Simulation summary

We ran r2SCAN+rVV10 on the Ba-Tl-Bi compound BaTl$_2$Bi$_2$ in P6$_3$/mmc, #194 and found that its cell volume per atom is 39.4 Å^3/atom.
When ThAuSi (P-6m2) is measured, the volume is 21.81 Å³/atom (diffraction). When the thorium gold silicide ThAuSi in P$\bar{6}$m2, #187 is calculated with r²SCAN, the cell volume per atom is 22.3 Å^3/atom.
We ran r2SCAN+rVV10 on La5CuBi3 in P63/mcm and found that its maximum magnetic moment on an individual atom is 0.31 Bohr magnetons, its spontaneous magnetization is 0.11 T, its abs(P(E$_F$)) is 4 % and its energy advantage of parallel spin alignment over the best alternative arrangement is 10 meV per magnetic atom.
When Si$_6$ICl$_2$ in C2/m, #12 is calculated with HSE06, the calculated bandgap is 1.66 eV.
When thallium formate in Pnna, #52 is calculated with r²SCAN (remark: without LO-TO splitting), the maximum zone-center phonon frequency (no LO-TO splitting) is 2930 cm-1.
When Li$_2$CaC$_6$P in R3m, #160 is calculated with r2SCAN+rVV10, the net magnetic moment μ is 0.00 μB per atom.
When NbV2Sn in P42/mmc is calculated with r2SCAN+rVV10, the ρ is 7.81 g cm⁻³, the energy of cohesion is 5.16 eV per atom and the D(E$_F$) is 0.787 per eV per atom.
When MgHfRh2 in Fm-3m, cubic is calculated with r²SCAN, the imaginary part of the interband dielectric function averaged over 800–2500 nm is 52.8, the volume-normalized absorption cross-section of a small spherical particle in water, averaged over λ = 700–1350 nm is 4.4 μm² per μm³ and the volume-normalized absorption cross-section of a small spherical particle in water, averaged over λ = 400–700 nm is 21.0 μm² per μm³.
When ordered BiBr$_{0.5}$Cl$_{3.5}$ in P1, #1 is calculated with r2SCAN+rVV10, the net magnetic moment μ is 0.00 μB per atom.
We ran PBEsol on BaOs2As2 in I4/mmm and found that its line resistivity at 8 nm linewidth and 300 K (square cross-section) is 57.7 μΩ-cm.
We ran r2SCAN+rVV10 on actinium iodide in P6$_3$/m, #176 and found that its ΔE$_f$ is -1.84 eV per atom.
We ran r²SCAN on Sr5Ga5Si3H2 in R3m and found that its logarithmic average phonon frequency ω$_{log}$ in r2SCAN is 6.8 meV, its intrinsic London penetration depth calculated with r²SCAN is 100 nm, its r2SCAN superconducting coherence length in the clean limit is 107 nm, its spread of SC gap Δ(k) over the FS, r2SCAN is 167 % and its λ$_{ep}$⟨(ħω)²⟩ with the r²SCAN functional is 182 meV².
We ran r²SCAN on the scandium zirconium nitride Sc$_3$ZrN$_4$ in Pm$\bar{3}$m, #221 and found that its ΔE$_f$ is -2.17 eV per atom.
When Be(N$_3$)Cl in Pnna, #52 is calculated with r2SCAN+rVV10, the cell volume per atom is 17.8 Å^3/atom.
When LuAuO2 in R-3m (temperature: 300) is calculated with r²SCAN, the lattice thermal conductivity along the most conductive direction at 300 K (BTE, r2SCAN) is 8.40 W/(m K), the directionally averaged lattice thermal conductivity κ$_l$ at 300 K for a monoisotopic composition (Peierls–Boltzmann equation, r2SCAN) is 7.61 W/(m K), the fractional four-phonon contribution to the inverse lifetime of heat-carrying phonons at 300 K from Boltzmann transport theory at the r2SCAN level is 22 % and the MFP below which phonons contribute 50% of κ$_{lat}$ at 300 K (r²SCAN, BTE) is 24.3 nm.
We ran r2SCAN+rVV10 on the sodium europium tin fluoride NaEuSnF$_6$ in P3, #143 and found that its net magnetic moment μ is 0.67 μB per atom.